Simulation summary

| crystal | symmetry | method | average volume per atom [Å³/atom] | experiment |
|---|---|---|---|---|
| Cd2SeSO8 | Amm2 | CHGNet 0.3.0+D3(BJ) (machine-learned potential) | 13.8 | - |
| HgAs2O6 | P-31m | DFT-PBEsol | 11.6 | volume 11.28 Å³/atom (293 K, diffraction) |